According to r²SCAN0, tetragonal Eu2Ge2OS6Zn in P-421m has a formation enthalpy of -1.5 eV atom⁻¹. According to DFT-PBEsol, orthorhombic CdCeCsSe3 in Cmcm has a formation enthalpy of -1.3 eV atom⁻¹. Experimentally, YIr2 (Fd-3m) has a formation enthalpy of -178.2 kJ/mol (powder, direct synthesis calorimetry at 1473 K). At the DFT-HSE06 level, C15 YIr2 in Fd-3m shows a formation enthalpy of -0.9 eV atom⁻¹. Experiment gives LiH (Fm-3m) a formation enthalpy of -21.666 kcal/mol (298 K, reaction calorimetry with water). According to vdW-DF2, rock-salt lithium hydride has a formation enthalpy of -0.6 eV atom⁻¹. In experiments on SiB6 (phase not stated), the formation enthalpy is -122 kJ/mol. At the r²SCAN+rVV10 level, cubic silicon hexaboride shows a formation enthalpy of 0.5 eV atom⁻¹. Experimentally, Cu3SbSe4 (I-42m) has a formation enthalpy of -178 kJ/mol, or -0.231 eV per atom (at 298 K, by electromotive force measurements). At the r²SCAN+rVV10, corrected for spin-orbit coupling level, permingeatite (Cu3SbSe4) shows a formation enthalpy of -0.2 eV atom⁻¹. According to revPBE+D3, C15 LaRu2 in Fd-3m has a formation enthalpy of -0.1 eV atom⁻¹. At the DFT-PBE level, trigonal Bi2O6Sr in P-31m shows a formation enthalpy of -1.4 eV atom⁻¹. In experiments on Pb3Sc5 (P63/mcm), the formation enthalpy is -490.4 kJ/mol (high-temperature direct synthesis calorimetry). According to SCAN, hexagonal Pb3Sc5 in P63/mcm has a formation enthalpy of -0.7 eV atom⁻¹. At the SCAN level, orthorhombic PdSe2 in Pbca shows a formation enthalpy of -0.3 eV atom⁻¹. According to RPBE, hexagonal B2Co3Y in P6/mmm has a formation enthalpy of -0.5 eV atom⁻¹. At the DFT-r2SCAN level, monoclinic Br2Hg3Se2 in C2/m shows a formation enthalpy of -0.5 eV atom⁻¹. Experimentally, ZnSiAs2 (I-42d) has a formation enthalpy of -92.9 kJ/mol. According to r²SCAN0, chalcopyrite zinc silicon arsenide has a formation enthalpy of -0.3 eV atom⁻¹. According to MS2, C15 HoRh2 has a formation enthalpy of -0.7 eV atom⁻¹. At the r²SCANh level, tetragonal Br5Pb2Rb in I4/mcm shows a formation enthalpy of -1.4 eV atom⁻¹. Experiment gives LaB6 (Pm-3m) a formation enthalpy of -400 kJ/mol (cubic hexaboride). At the optB88-vdW level, cubic lanthanum hexaboride in Pm-3m shows a formation enthalpy of -0.6 eV atom⁻¹. According to rVV10, orthorhombic Ba2In2Se5 in Pbca has a formation enthalpy of -1.3 eV atom⁻¹. At the DFT-PBEsol level, Heusler GaNi2V shows a formation enthalpy of -0.3 eV atom⁻¹. In experiments on BaMoO4 (I41/a), the formation enthalpy is -1548 kJ/mol, or -2.674 eV/atom (scheelite, tetragonal, powder, 298.15 K, solution calorimetry). According to BLYP, scheelite-type barium molybdate has a formation enthalpy of -2.8 eV atom⁻¹. At the vdW-DF3-opt2 level, monoclinic MoO7SeZn2 in P21 shows a formation enthalpy of -1.6 eV atom⁻¹. According to DFT-HSE06, orthorhombic B11Ba4FO20 in Cmc21 has a formation enthalpy of -2.8 eV atom⁻¹. At the RPBE level, triclinic Al4B14Ba6O33 in P-1 shows a formation enthalpy of -2.6 eV atom⁻¹. As measured, LaNi5 (P6/mmm) has a formation enthalpy of -158.9 kJ/mol, or -0.2745 eV/atom (298 K). At the HSE06+D3 level, CaCu5-type lanthanum pentanickel shows a formation enthalpy of -0.3 eV atom⁻¹. According to DFT-HSE06, orthorhombic CuRbSe3Zr in Cmcm has a formation enthalpy of -1.3 eV atom⁻¹.